Simulation summary

compound; symmetry; case; theory; remark; result; experiment
MgCd3Zn2O6; #8; under biaxial strain of +1.6% in the (001) plane; GGA-PBE; -; computed E_gap 0.39 eV; -
In2SeS; P-6m2; +3% biaxial strain in the (0001) plane, other dimensions held; PBE+D3(BJ); doubtful: the gap is so narrow that the bands may be crossed or inverted; computed E_gap 0.11 eV; -
Hf2MoN3; Immm; -; GGA-PBE; -; DOS within ~0.2 eV of E_F 0.385 states/eV per atom; -
MoO3-II; #11; -; r²SCAN; doubtful: it includes the strain energy of another functional's geometry; ΔE (vs. Pnma phase) 0.05 meV per atom; -
KRbCo2O3; R-3m; on the lattice of KRbSn2O3; GGA-PBEsol; -; magnetization M 0.43 μB per atom; -
NbO2; #136; keeping the VO2 lattice; GGA-PBE; -; DOS within ~0.2 eV of E_F 0.485 states/eV per atom; -
MgSnN2; #156; at p = 4 GPa; MACE-MPA-0 (machine-learned potential); -; lowest ω_opt(Γ) (< 0 if imaginary) 116.3 cm^-1; -
SrPbTi2O6; #225; under biaxial strain of -1% in the (001) plane; GGA-PBEsol; -; "strain energy 3.091 meV per atom; avg. in-plane stress (+ = tension) -3.885 GPa"; -
HfZrW2Mo2; #44; at p = 3 GPa; r²SCAN; -; volume 18.0 Å³ per atom; -
Pb4SSeTe2; #25; under biaxial strain of -1.6% in the (001) plane; r²SCAN; doubtful; reciprocal of the direction-averaged inverse hole effective mass 0.126 m_e; -
Na4BaS2I2; P4/mmm; -; GGA-PBEsol; -; "lowest ω_opt(Γ) (< 0 if imaginary) 13.80 cm^-1; direction-averaged optical dielectric constant 3.552; directionally averaged long-wavelength refractive index 1.885"; -
HgSnSTe; #123; -; GGA-PBEsol; -; E_f -0.21 eV per atom; -
Cd4S3Se; #215; -; GLLB-SC; -; conduction-band effective mass 0.14 m_e; -
B2 InY; #221; -; rSCAN; -; volume 26.4 Å³ per atom; volume = 27.65 Å³/atom (diffraction)
Si2GeSn; P3m1; -1.5% biaxial strain in the (0001) plane; HSE; -; computed minimum direct energy gap 0.307 eV; -
K2Li3GaO4; #14; under biaxial strain of +1.6% in the (001) plane; GGA-PBE; -; "strain energy 1.609 meV per atom; avg. in-plane stress (+ = tension) 1.436 GPa"; -
MgMnTe2; P-3m1; -; SCAN; not the ground state; magnetization M 1.25 μB per atom; -
β-Sb2Te3; C2/m; -; PBE+D3(BJ); -; "unit-cell parameter a 15.12 angstrom; b 4.233 angstrom; c-axis length 9.601 angstrom; theoretical density 6.791 g cm⁻³; average nearest-neighbor distance ⟨d_NN⟩ 2.886 angstrom; conventional-cell β 94.65 degrees"; Sb2Te3 (R-3m): density = 6.57 g/cm³
NbZrGe2O8; #119; -; MACE-MPA-0 (machine-learned potential); -; volume 11.9 Å³ per atom; -
ST12 C; -; -; Tersoff (force field); -; volume 5.8 Å³ per atom; C (Fd-3m): volume = 5.67 Å³/atom (313 K, diffraction)
CuBiS2; #160; -; PET-OMat-S (machine-learned potential); -; volume 23.9 Å³ per atom; CuBiS2 (Pnma): volume = 21.85 Å³/atom (diffraction)
AgCoO2; #123; -; MACE-MPA-0 (machine-learned potential); "not the ground state; doubtful: it relaxed to a cell whose proportions differ from the given one's by over 8%"; bulk modulus 164 GPa; -
Sc2InAlN4; #123; -; GGA-PBEsol; -; "unit-cell parameter a 3.143 angstrom; c-axis length 8.896 angstrom; theoretical density 5.435 g cm⁻³; average nearest-neighbor distance ⟨d_NN⟩ 2.104 angstrom"; -
HfZr2TiO8; I-42m; -3% biaxial strain in the (110) plane; GGA-PBEsol; -; lattice strain Δd/d_0 of the (110) planes 3.683 %; -
HfZrW2P4; Pmm2; -1.5% biaxial strain in the (010) plane; CHGNet 0.3.0 (machine-learned potential); -; volume 16.1 Å³ per atom; -
CdZnSe2; #156; -; PET-OMat-S+D3(BJ) (machine-learned potential); -; "single-crystal elastic constant C44 16.07 GPa; isotropic Poisson ratio (VRH) 0.347; polycrystalline longitudinal elastic wave velocity v_l 3.817 km s⁻¹; shear sound speed (polycrystalline) 1.847 km s⁻¹; Debye temperature derived from elastic moduli 209.6 K"; -
Na2B2MnO6; #148; -; r²SCAN; -; magnetization M 0.27 μB per atom; -
Al2PAs; #160; -; PET-OMat-S (machine-learned potential); -; volume 22.2 Å³ per atom; -
TaRuCoNi; #216; -; LDA (VWN); -; magnetization M 0.47 μB per atom; -
BaPbTi2O6; #25; under biaxial strain of -1.5% in the (001) plane; GGA-PBEsol; doubtful; conduction-band effective mass 0.68 m_e; -
Cu2CdSiSe4; I-4; -; PBE+D3(BJ); -; conduction-band effective mass 0.06 m_e; -
YAl3Ga2N6; #156; -; HSE; -; computed E_gap 1.61 eV; -